{"formula": "rhombohedral NaBO2", "sg": "R-3c", "xc": "optB88-vdW", "formation energy from the elements [eV/atom]": -2.46, "measured": "formation enthalpy = -977 kJ/mol, or -2.531 eV/atom (298 K)"}
{"formula": "CdCl2-type NiCl2", "sg": "R-3m", "xc": "BLYP", "remark": "it relaxed far from the starting structure", "theoretical band gap [eV]": 1.22, "measured": "band gap = 4.7 eV"}
{"formula": "delafossite CrCuO2", "xc": "r2SCAN+D3", "remark": "without LO-TO splitting", "highest phonon wavenumber at q = 0 (without LO–TO splitting) [cm^-1]": 708, "measured": "highest zone-centre phonon = 702.7 cm⁻¹ (3-layer polytype, powder, Raman)"}
{"formula": "demicheleite-(I) (BiSI)", "xc": "LDA", "formation energy from the elements [eV/atom]": -0.43, "measured": "formation enthalpy = -121.2 kJ/mol, or -0.4187 eV/atom (powder, 298 K, EMF with an ionic-liquid electrolyte)"}